{"formula": "PtNiGeSi", "sg": "Pmc21", "case": "(110) face, 9.1 Å film", "xc": "GGA-PBEsol", "density of states within about 0.2 eV of the Fermi level [states/eV per atom]": 0.373}
{"formula": "VAl3O6", "sg": "R3", "case": "Ti_{V} center, 1 in 4", "xc": "vdW-DF-C09", "remark": "doubtful: it includes the strain energy of another functional's geometry", "substitution energy [eV]": -1.85}
{"formula": "Ga2HfMoO8", "sg": "Cm", "xc": "SCAN", "electron effective mass [electron masses]": 2.16}
{"formula": "Sc2AlInN4", "sg": "Cm", "case": "(010) face, 7.8 Å film", "xc": "r2SCAN+D3(BJ)-ATM", "ionization energy [eV]": 4.08}
{"formula": "orthorhombic Sb2Se3", "sg": "Pnma", "case": "ultrathin sheet, 2 layers", "xc": "rev-vdW-DF2", "electron affinity [eV]": 4.50, "lab value": "Sb2Se3 (Pnma): electron affinity = 4.15 eV"}
{"formula": "AlBNP", "sg": "P3m1", "case": "neutral Vac_{B} center, 36-atom cell", "xc": "PBE+D3(BJ)", "mean outward shift of the defect site's first shell of neighbours [Å]": -0.069, "largest shift of a host atom [Å]": 0.406}
{"formula": "Nb3AsP2", "sg": "C2", "case": "Si_{P} center (site 1 of 3), 25% Si", "xc": "GGA-PBE", "calculated gap between filled and empty levels [eV]": 0.000}
{"formula": "cubic VC", "case": "(001) face, 10.3 Å film", "xc": "LDA", "work function [eV]": 4.77, "lab value": "VC (Fm-3m): work function = 3.8 eV"}
{"formula": "In3P2As", "sg": "I-4m2", "case": "neutral O_{i} center, 30-atom cell, from the pure elements", "xc": "SevenNet-l3i5+D3(BJ) (machine-learned potential)", "formation energy [eV]": -1.03}
{"formula": "ZnHfF6", "sg": "Fm-3m", "case": "Cr_{Zn} center, 1 in 4", "xc": "GGA-PBE", "lattice constant a [Å]": 8.161, "mean distance from the doped site to its 6 nearest neighbours [Å]": 2.072, "change in volume per atom [%]": 0.994}
{"formula": "K2RhF6", "case": "(10-10) thin film, about 10 Å thick, with Cs for the outermost K", "xc": "AM05", "density of states within about 0.2 eV of the Fermi level [states/eV per atom]": 0.819, "spin polarisation near the Fermi level [%]": -96.01, "largest spin moment on one atom [μB]": 0.642}
{"formula": "zinc-blende InAs", "sg": "F-43m", "case": "neutral As vacancy, 32-atom cell", "xc": "LDA", "calculated widest gap near the Fermi level [eV]": 0.308, "calculated gap between filled and empty levels [eV]": 0.000, "lab value": "undoped InAs (F-43m): band gap = 0.36 eV"}
{"formula": "A15 Cr3Ge", "xc": "GGA-PBEsol", "density of states within about 0.4 eV of the Fermi level [states/eV per atom]": 0.744}
{"formula": "In3Al3N4As2", "sg": "P3m1", "case": "neutral Vac_{N} center (site 3 of 4), 36-atom cell", "xc": "r²SCAN", "density of states within about 0.4 eV of the Fermi level [states/eV per atom]": 0.117}
{"formula": "ZnSnO3", "sg": "R32", "case": "neutral Sn vacancy, 40-atom cell", "xc": "PW91", "net spin moment of the cell [μB]": 4, "largest spin moment on one atom [μB]": 0.393}
{"formula": "2H-WTe2", "xc": "LDA (VWN)", "calculated band gap [eV]": 0.79, "lab value": "WTe2 (1T' monolayer, Pmn21): band gap = 0.06 eV (monolayer, film, ARPES)"}
{"formula": "Sn2CGe", "sg": "P3m1", "case": "(11-20) face, 5.9 Å film", "xc": "GGA-PBE", "work function [eV]": 4.09}
{"formula": "tetragonal SrTiO3", "sg": "I4/mcm", "case": "(100) surface, 5.5 Å film", "xc": "HSE", "calculated smallest direct gap [eV]": 4.799, "lab value": "bulk SrTiO3 (perovskite, I4/mcm): band gap = 3.26 eV (single crystal, 3 K, optical absorption)"}
{"formula": "Nb2V2CN3", "sg": "Cm", "case": "(010) face, 4.6 Å film", "xc": "GGA-PBE", "work function [eV]": 3.95}
{"formula": "KLiTe", "sg": "P4/nmm", "case": "neutral Li-on-Te antisite, under +1.5% of biaxial strain in the (001) plane, 24-atom cell", "xc": "AM05", "net spin moment of the cell [μB]": 1, "largest spin moment on one atom [μB]": 0.054}
{"formula": "rhombohedral WS2", "case": "ultrathin sheet, 2 layers", "xc": "LDA", "remark": "doubtful", "electron affinity [eV]": 4.13}
{"formula": "HfZr2TiO8", "sg": "I-4", "case": "neutral Vac_{Zr} center (4-fold site), 24-atom cell", "xc": "GGA-PBEsol", "mean outward shift of the defect site's first shell of neighbours [Å]": 0.344, "largest shift of a host atom [Å]": 0.840}
{"formula": "AgCu3O2", "sg": "Cmce", "case": "(110) face, 4.4 Å film", "xc": "GGA-PBEsol", "remark": "doubtful: the cells may differ in a second way, such as a distortion that only some of them made, so their differences needn't come from the stated change", "surface energy [J/m²]": 0.64}
{"formula": "MnB2", "sg": "P6/mmm", "xc": "r²SCAN", "remark": "not the ground state", "density of states within about 0.4 eV of the Fermi level [states/eV per atom]": 0.394, "spin polarisation near the Fermi level [%]": 9.68, "largest spin moment on one atom [μB]": 2.314, "lab value": "ordered moment = 2.6 μB (for Mn, 77 K)"}